Computed values

| Compound | Space group | Method | Calculated least direct gap [eV] | experiment |
|---|---|---|---|---|
| Lu3NbO7 | Cm, no. 8 | HSE | 4.52 | Lu3NbO7 (alloy, Fm-3m): band gap 3.8 eV (absorption edge in optical transmission) |
| Cs2O10Sr2Ta2Ti | Fmm2, no. 42 | r²SCAN | 3.05 | - |